When the (001) surface of Hg5In5Sb6Te4 [P-4m2] (another cut) is calculated with DFT (PBE), the surface energy is 0.50 J/m2. When PtCs₂F₆ [#225] is calculated with r2SCAN meta-GGA, the calculated least direct gap is 3.34 eV. When IrSrBaK [#156] is calculated with r2SCAN meta-GGA, the volume is 48.1 Å³/atom. We ran r2SCAN+D4 on ThTeF2 [I-4m2] and found that its net magnetic moment is 0.00 μB/atom. When ZrUB₂₄ [#166] is calculated with the Hubbard-I limit (on PBEsol, with multiplets scaled as the lanthanides' are), the f ion's valence in the Hubbard-I limit is 4 and the energy to bring an electron from the filled bands into the f shell, in the Hubbard-I limit is 0.5 eV. We ran VASP (PBE) on rhodium deposited at 0.05 monolayers per second on the (100) face of rhodium at 530 K and found that its terrace barrier is 0.800 eV, its descent barrier is 1.03 eV, its log10 of the islands per cm² is 12.39, its seed left bare at 1 ML is 30.9 % and its atoms swapped into the seed is 0.0 %. When copper-doped ZnTe with a dopant concentration of 10^16.7 cm⁻³, grown at 900 °C and anion share 0.75 is calculated with HSE (33% exact exchange) defect energies in mass action (remark: an upper limit), the log10 of the compensating charge per cm³ is 12. When Sc₄O₄SeS [#10] is calculated with r2SCAN+rVV10, the volume is 13.8 Å³/atom. We ran our DFT code (PBEsol) on Si: the Si(001) surface with 3 F added, structure 7a5adc and found that its energy from the start is -1.60 eV. When Lu₂BaSe₄ [#62] is calculated with HSE06 hybrid DFT, the calculated band gap is 2.08 eV. We ran r2SCAN+D4 on the (011) face of MoS₃Cl [#5] and found that its surface energy is 0.20 J/m2. When zinc-doped CuGaSe₂ with a dopant concentration of 10^16.2 cm⁻³, grown at 580 °C with anion and copper shares of 1 and 1 respectively is calculated with HSE (33% exact exchange) defect energies with mass action, the log10 of the compensating charge per cm³ is 15.68 and the supersaturation is -0.772 eV. When Ir₂Rh₃CoP₃ [#44] is calculated with DFT (PBEsol), the volume is 13.5 Å³/atom. We ran r2SCAN meta-GGA on MgY₂Ge₂ [#127] and found that its volume is 22.4 Å³/atom. In experiments on UO3 (P21), the band gap is 2.17 eV (experimental value quoted from Idriss). We ran HSE06 hybrid DFT on α-UO₃ [#164] and found that its calculated least direct gap is 3.23 eV. When MoSi2-type Al₂Fe [#139] is calculated with r2SCAN meta-GGA, the density is 4.81 g/cm³, the cohesive energy is 4.21 eV/atom and the states at Fermi level is 0.01 per eV per atom.